- monoclinic Cs1 K1 Li2 Se4 Zr1 in P2, uniaxial [100] strain of -3%: DD-PBE0 calculated energy gap 4.09 eV
- trigonal Be1 Hg1 S3 Zn1 in P3m1: PBEsol volume per atom 19.3 Å^3/atom
- monoclinic O4 Ti1 Zr1 in Pc, at the lattice parameters of HfZrO4: r2SCAN calculated direct gap E_g,dir 3.196 eV [measured: unstrained O4 Ti1 Zr1 (alloy, Pbcn): band gap = 3.65 eV (diffuse reflectance at room temperature)]
- InAu2Sb in R-3m: PET-OMat-S (machine-learned potential) (remark: doubtful: it relaxed to a cell whose proportions differ from the given one's by over 8%; without LO-TO splitting) highest Γ-point phonon frequency 100 cm^-1
- monoclinic N6 Zn1 in C2, -0.8% (001) biaxial strain: PBEsol E_strain 0.263 meV/atom, mean biaxial stress (tension positive) -0.363 GPa
- orthorhombic Au1 Ge1 Sr2 in Amm2, at the lattice parameters of Sr2IrGe: WC electronic density of states near the Fermi level (within about 0.2 eV) 0.670 states/eV per atom, average band velocity magnitude at E_F 3.613 10⁵ m/s
- tetragonal Mo5 Nb3 in P4/mmm: PBEsol room-temperature resistivity 4.1 μΩ cm
- orthorhombic B2 Fe1 Ti1 in Amm2: optB88-vdW (remark: doubtful: it includes the strain energy of another functional's geometry) formation energy per atom -0.65 eV atom⁻¹
- wurtzite AlAs: r2SCAN calculated direct gap E_g,dir 2.289 eV [measured: AlAs (zincblende, F-43m): smallest direct gap = 3.14 eV (300 K, transmission)]
- tetragonal Ga1 Ni2 V1 in P4/mmm: PBEsol volume per atom 11.7 Å^3/atom [measured: Ga1 Ni2 V1 (Fm-3m): volume = 12.23 Å³/atom (diffraction)]
- In4NAs3 in Amm2: PBEsol electronic density of states near the Fermi level (within about 0.2 eV) 0.176 states/eV per atom
- tetragonal Pb1 S5 Sr4 in I4/m: r2SCAN (remark: without LO-TO splitting) highest Γ-point phonon frequency 225 cm^-1